Simulation summary

r2SCAN+D3(BJ)-ATM gives ZnHfS₂O (No. 9) a static permittivity of 29.7.

DFT-PBEsol gives BeScAlSe₄ (No. 82) (on the lattice of BeGaAlSe4) a static permittivity of 9.8.

DFT-r2SCAN predicts that CuPbAsO₄ (No. 2) has a static permittivity of 12.9.

DFT-PBEsol gives LiTaIrAl (No. 216) a static permittivity of 33.2.

DFT-r2SCAN gives KRbZnSnTe₄ (No. 23) (remark: doubtful) a static permittivity of 10.5.

DFT-PBEsol predicts that Ag₂ScBO₄ (No. 82) (+2.4% shear strain between [100] and [001]) has a static permittivity of 11.1.

SG4 gives RbCuC2 (P4/mmm) a static permittivity of 7.3.

DFT-PBEsol predicts that NaAgF2 (P21/m) (+1% uniaxial strain along [100]) (remark: doubtful) has a static permittivity of 10.7.

DFT-PBEsol gives TiSi2C3 (Pmm2) (remark: doubtful) a static permittivity of 16.3.

DFT-r2SCAN predicts that SiN₂ (No. 205) (+1.2% biaxial strain in the (001) plane) has a static permittivity of 11.1.

DFT-PBEsol gives ordered Ga₀.₂Al₀.₈P (No. 119) a static permittivity of 10.9.

DFT-r2SCAN predicts that K₄Na₃AgO₄ (No. 121) has a static permittivity of 14.3.

DFT-PBEsol gives ordered Mg₀.₂₅Zn₀.₇₅Se₀.₇₅Te₀.₂₅ (No. 38) (+3% biaxial strain in the (001) plane) (remark: doubtful) a static permittivity of 10.3.

DFT-r2SCAN gives AlTaO4 (F-43m) a static permittivity of 3.5.

DFT-r2SCAN gives Ba₄Hf₃O₁₀ (No. 139) (at 4 GPa) a static permittivity of 28.2.

DFT-PBEsol predicts that Sr₂AlVO₆ (No. 225) has a static permittivity of 39.0.

DFT-PBEsol gives Cs₂AuCuSe₂ (No. 12) a static permittivity of 8.3.

DFT-r2SCAN predicts that Al3GaP2As2 (Amm2) (+0.8% uniaxial strain along [100]) has a static permittivity of 10.5.

r2SCAN+D4 gives Al₃BN₄ (No. 215) a static permittivity of 9.6.

DFT (LDA) predicts that K₂AsF₅ (No. 107) has a static permittivity of 6.8.

DFT-PBEsol predicts that GaTaO₄ (No. 12) has a static permittivity of 13.8.

DFT-r2SCAN gives orthorhombic perovskite YInO₃ (at 3 GPa) a static permittivity of 34.8. Measurements on YInO3 (P63cm) at ambient pressure find a static permittivity of 10 (295 K, impedance spectroscopy).

DFT-PBEsol gives ordered NaInSe₀.₅Te₁.₅ (No. 5) (remark: doubtful) a static permittivity of 9.5.

r2SCAN+D4 predicts that Ba₂CN₂Br₂ (No. 12) (-1.5% biaxial strain in the (001) plane) has a static permittivity of 7.5.